Computed values

ordered Hf₀.₅Zr₀.₅O₂ (space group P-4m2, No. 115), ε_biax = +1.5% in the (001) plane by PET-OMat-S+D3(BJ) (machine-learned potential) → cell volume per atom 11.4 Å³/atom
Cr₂In (space group I4/mmm, No. 139) by LDA+SOC → DOS near EF (about ±0.2 eV) 0.935 states/eV per atom, average electron speed at the Fermi level 2.789 10⁵ m/s
CdMnTe₂ (space group Cmmm, No. 65) by DFT (r2SCAN) → net magnetic moment μ 0.00 μ_B/atom
TaVO₅ (space group I4mm, No. 107) by DFT-PBE → formation enthalpy -2.42 eV atom⁻¹
Cd₂ZnF₆ (space group Immm, No. 71) by DFT (LDA) (remark: doubtful) → reciprocal of the direction-averaged inverse hole effective mass 3.321 m_0
ZrPtS₄ (space group P2/m, No. 10) by HSE06@PBE → calculated electronic band gap 1.22 eV
GaAlC (space group F-43m, No. 216) by DFT-PBEsol → cell volume per atom 13.5 Å³/atom
ordered In₀.₁₂₅Ga₀.₈₇₅Se (space group P3m1, No. 156), +1.2% [1-100]/[0001] shear strain by PBE+D3 → calculated smallest valence-to-conduction band gap at the same k-point 0.817 eV
AlZr₂NbO₈ (space group I-4, No. 82), ε_[001] = -3%, uniaxial by DFT (r2SCAN) → me* 1.38 m_0
KNbO₃ (potassium metaniobate) (space group P4mm, No. 99), ε_[110] = -1.5%, uniaxial by PET-OMAD-S (machine-learned potential) → cell volume per atom 12.8 Å³/atom [measured: unstrained KNbO3 (P4mm): volume = 12.98 Å³/atom (diffraction)]
Al₃B₃N₅P (space group P3m1, No. 156) by hybrid DFT (HSE06) (remark: doubtful: the cell's symmetry or starting geometry may have kept it from a lower structure) → calculated electronic band gap 1.62 eV
WTi₃O₈ (space group C222, No. 21), ε_biax = +3% in the (010) plane by DFT-PBEsol → net magnetic moment μ 0.05 μ_B/atom